Computed values

With HSE06, we obtain for AlVO4 (F-43m) (+2% biaxial strain in the (001) plane) a calculated E_g (direct) of 5.206 eV, an elastic strain energy of 4.049 meV per atom and an average in-plane stress (tensile positive) of 1.570 GPa. With HSE06, we obtain for AlAsO4 (I-4, no. 82) (+2% equibiaxial strain in (001)) a calculated band gap E_g of 6.45 eV. With r2SCAN, we obtain for NaBiOTe (P4/nmm, no. 129) a hole effective mass (harmonic mean over directions) of 0.548 m_0. With LDA, we obtain for BaSrCaFeO6 (F-43m) a magnetic moment per atom of 0.40 μB per atom. With PET-MAD-S 1.6 (machine-learned potential), we obtain for Sc2Ru3Ga (Cmmm) a cell volume per atom of 15.3 Å^3/atom. Calculations on CaPr2S3 (P-3m1, no. 164) (using the CaLu2S3 cell parameters) with HSE06 yield a calculated band gap E_g of 0.00 eV. With r²SCAN+D4, we obtain for Rb2InGaH4 (Amm2, no. 38) (remark: doubtful) a hole effective mass (harmonic mean over directions) of 0.269 m_0. Calculations on C15 TaV2 with HISS yield a cell volume per atom of 14.6 Å^3/atom. Experiment gives it a volume of 15.29 Å³/atom (diffraction). Calculations on Cs2SN2 (R-3m, no. 166) with WC yield a formation energy of -0.63 eV per atom. With AM05, we obtain for Ca2HfOS3 (Immm, no. 71) an electron band mass of 0.43 m_0. Calculations on Si7C (I-42m) (at 7.5 GPa) with r2SCAN yield a wavenumber of the lowest-lying optical phonon at the Brillouin zone centre (negative if imaginary) of 170.0 cm^-1, a Tr(κ_L)/3 at 300 K of 104.2 W m-1 K-1, a 300 K lattice thermal conductivity (LTC) transverse to the c axis of 109.2 W m-1 K-1, a lattice thermal conductivity in the c direction at 300 K of 94.21 W m-1 K-1 and a direction-averaged lattice contribution to the thermal conductivity at 300 K with every element isotopically pure of 110.0 W m-1 K-1. Calculations on Ca6Te2Se3 (C2/m, no. 12) with PBEsol yield a wavenumber of the lowest-lying optical phonon at the Brillouin zone centre (negative if imaginary) of 67.21 cm^-1.